{"compound": "rock-salt AlN", "system": "uniaxial strain ∥ [111]: +2%", "method": "GW (G0W0@PBE)", "calculated lowest direct bandgap [eV]": 6.639, "measured": "AlN (F-43m): smallest direct gap = 5.93 eV (film, spectroscopic ellipsometry)"}
{"compound": "Ge₂Sb₂Te₅", "space_group": "#8", "system": "uniaxial strain ∥ [001]: +1.5%", "method": "DFT (PBE)", "strain energy [meV atom⁻¹]": 1.119, "uniaxial stress σ (positive in tension) [GPa]": 0.731}